DFT results

Task: estimate the vdW-DF-cx result for cubic Cu$_3$AsS$_4$ in P$\bar{4}$3m.
Answer: density of states within about 0.4 eV of the Fermi level 0.366 states/eV per atom

Task: estimate the r2SCAN+SOC result for the (101) surface plane of tetragonal Sc$_3$Rh$_2$Pt in P4/mmm (9.1 Å slab).
Answer: density of states within about 0.2 eV of the Fermi level 0.426 states/eV per atom

Q: What does HSEsol give for a two-dimensional crystal of rhombohedral Sn$_2$SSe$_3$ in R$\bar{3}$m (1 ML) (remark: doubtful: this k-mesh is coarse for a metal)?
A: The electron affinity is 5.25 eV.

Task: estimate the HISS result for trigonal SnB$_2$O$_3$F$_2$ in P31m.
Answer: calculated band gap 6.29 eV
In the lab, SnB2O3F2 (P31m) shows a band gap of 5.1 eV (powder, UV-vis reflectance).

Q: What does vdW-DF-cx give for the (11$\bar{2}$0) surface plane of rhombohedral NiCuF$_6$ in R$\bar{3}$ (7.3 Å slab) (remark: doubtful)?
A: The largest spin moment on one atom is 1.695 μB.

Q: What does PBEsol give for a slab cut parallel to the (10$\bar{1}$1) plane of AuAg$_4$ (≈10-Å-thick layer, film plane {733} in the underlying cubic frame)?
A: The lattice constant a is 2.858 Å, the lattice constant b is 23.67 Å, the mean distance to the nearest neighbour is 2.804 Å and the height between the outermost atoms is 9.075 Å.

Task: estimate the SCAN+rVV10 result for a slab cut parallel to the (0001) plane of Pt$_3$Zn$_2$ (≈11-Å-thick layer, film plane {111} in the underlying cubic frame).
Answer: work function 5.25 eV

Task: estimate the MACE-MPA-0 (machine-learned potential) result for orthorhombic TiTaNi$_2$Al$_2$Si$_2$ in Pmm2.
Answer: elastic Debye temperature 398.9 K

Task: estimate the r2SCAN result for the (10$\bar{1}$0) surface plane of hexagonal Hf$_3$Pt$_2$NiAl$_3$ in P$\bar{6}$2m (6.1 Å slab).
Answer: work function 4.05 eV

Task: estimate the HISS result for hexagonal Ni$_2$AgIn in P$\bar{6}$m2.
Answer: density of states within about 0.4 eV of the Fermi level 0.401 states/eV per atom

Task: estimate the HSE06 result for a Ga-for-Zn substitution in orthorhombic SrCa$_2$ZnO$_4$ in Cmcm (doped with 16.7% gallium).
Answer: calculated widest gap near the Fermi level 4.305 eV and calculated gap between filled and empty levels 0.000 eV

Q: What does r2SCAN give for the (11$\bar{2}$0) surface plane of trigonal TlGeSbBr$_6$ in P312 (3.6 Å slab)?
A: The electron affinity is 4.27 eV.

Q: What does SevenNet-0 (machine-learned potential) give for Ru substituting for Ta in TaSi2 in P3112 (1 in 9)?
A: The substitution energy is 1.18 eV.

Task: estimate the rVV10 result for a Sn-for-Si substitution in orthorhombic CuSiO$_3$ in Pmma (substitution level 1/6) (remark: not the ground state; doubtful).
Answer: calculated widest gap near the Fermi level 0.760 eV
When undoped CuSiO3 (dehydrated dioptase, R-3) is measured, the band gap is 3.52 eV (powder, 300 K, UV-VIS reflectance).

Task: estimate the HSE06 result for a (100) film of CaMgGa2Al (about 11 Å thick, with Sn for the outermost Al).
Answer: calculated band gap 0.00 eV

Q: What does PBEsol give for a slab cut parallel to the (100) plane of PtB (~8 Å thick, outermost Pt replaced by Pd)?
A: The density of states within about 0.2 eV of the Fermi level is 0.492 states/eV per atom.